Simulation summary

formula; symmetry; system; theory; remark; result; measured
Bi-IV; -; +0.75% biaxial strain in the (100) plane; DFT-PBEsol; -; volume 30.9 Å³ per atom; unstrained Bi (R-3m): volume 35.38 Å³/atom (diffraction)
Nb2Ti6Si7Ge; Pmmm; at 4 GPa; optB88-vdW; -; calculated band gap 0.00 eV; -
InGaSSe; -; sheet, +1.5% biaxial strain in its plane; DFT-PBEsol; without LO-TO splitting; highest zone-center phonon 298 cm⁻¹; -
Mg₂AsI; R3m; +3% uniaxial strain along [11-20]; DFT-PBEsol; -; calculated smallest direct gap 0.531 eV; -
ReSTe; R3m; -; PBE+D3(BJ); -; lowest optical phonon at the zone centre (negative if imaginary) 104.5 cm⁻¹; -
Co₂HgCd; Fm3̄m; -; AM05; not the ground state; "density of states within about 0.2 eV of the Fermi level 2.170 states/eV per atom; mean Fermi velocity 1.240 10⁵ m/s; largest spin moment on one atom 0.981 μB"; -
Hf2ZrSe6; P-3m1; -; r2SCAN+rVV10; -; formation energy -1.55 eV per atom; -
TaVCo6; P-6m2; -; WC; -; calculated band gap 0.00 eV; -
Al₅InAs₆; Cm; on the lattice of InGa5As6; WC; -; calculated smallest direct gap 1.526 eV; -
NiZnSn₂; P3̄m1; -; DFT (LDA); -; "elastic constant C13 67.41 GPa; elastic constant C33 183.0 GPa; elastic constant C44 61.54 GPa; Poisson's ratio (Hill average) 0.306; longitudinal speed of sound in a polycrystal 4.492 km/s; transverse speed of sound in a polycrystal 2.374 km/s"; -
RuFe; Cmmm; at 12 GPa; DFT-PBE; -; "density of states within about 0.2 eV of the Fermi level 1.288 states/eV per atom; mean Fermi velocity 3.839 10⁵ m/s; spin polarisation near the Fermi level -2.66 %; largest spin moment on one atom 2.497 μB"; -
K2TaNbO6; P4/mmm; -2.4% uniaxial strain along [001]; DFT-HSE06; -; calculated smallest direct gap 3.313 eV; -
Pd; Fm3̄m; -; DFT-PBE; -; "density of states within about 0.2 eV of the Fermi level 2.259 states/eV per atom; mean Fermi velocity 2.734 10⁵ m/s; shear modulus (Hill average) 44.20 GPa; Young's modulus (Hill average) 122.1 GPa; elastic constant C11 203.9 GPa; elastic constant C12 154.4 GPa"; shear modulus 43 GPa (polycrystal, 298 K, coarse-grained, ultrasonic), Young's modulus 123 GPa (polycrystal, conventional grain size), C11 227 GPa (single crystal), C12 175.2 GPa (280 K)
FePd; P6₃/mmc; -; EAM (force field); -; "shear modulus (Hill average) 46.59 GPa; Young's modulus (Hill average) 127.4 GPa; elastic constant C11 250.4 GPa; elastic constant C12 157.3 GPa; elastic constant C13 102.4 GPa; elastic constant C33 229.2 GPa"; -
In₂O₃; Pbcn; -1% biaxial strain in the (100) plane; DFT-PBE; -; "hole mass (harmonic mean over directions) 1.998 m_e; energy relative to the unstrained cell 2.036 meV/atom; mean in-plane stress, positive in tension -2.338 GPa"; -
WReS3Se; Cm; -; r2SCAN+rVV10; doubtful: it includes the strain energy of another functional's geometry; formation energy -0.59 eV per atom; -
Si₆Ge₅Sn; P3m1; +1% uniaxial strain along [0001]; PET-OMat-S (machine-learned potential); -; "energy relative to the unstrained cell 0.936 meV/atom; uniaxial stress, positive in tension 1.316 GPa"; -
MgCN₂; R3̄m; -; HSE06@PBE; -; calculated band gap 5.11 eV; -
SnC; P6₃mc; -; DFT-PBEsol; -; "density 6.816 g/cm³; mean distance to the nearest neighbour 2.178 Å; lattice constant a 3.556 Å; lattice constant c 11.63 Å; mean distance from the Sn site to its 4 nearest neighbours 2.179 Å"; -
AgI; F-43m; +1.5% biaxial strain in the (001) plane; PBE+SOC; -; calculated smallest direct gap 1.096 eV; unstrained AgI (zincblende, F-43m): band gap 2.8 eV
SnGeSi₄; P3m1; -; DFT-r2SCAN; without LO-TO splitting; highest zone-center phonon 480 cm⁻¹; -
PbZnSe₂; -; nanosheet, +3% biaxial strain in its plane; DFT-PBE; -; "mean distance to the nearest neighbour 2.652 Å; height between the outermost atoms 4.913 Å; shortest distance from Se to its first shell of neighbours 2.462 Å; longest distance from Se to its first shell of neighbours 2.842 Å"; -
Ga₂SbBr; P6̄m2; on the lattice of Ga2SbCl; rev-vdW-DF2; -; "mean distance to the nearest neighbour 2.669 Å; mean distance from the Br site to its 3 nearest neighbours 2.748 Å"; -
β-Si₃N₄; -; +3% uniaxial strain along [0001]; DFT-PBEsol; -; calculated smallest direct gap 3.882 eV; unstrained Si3N4 (γ, spinel, Fd-3m): band gap 5.05 eV (direct)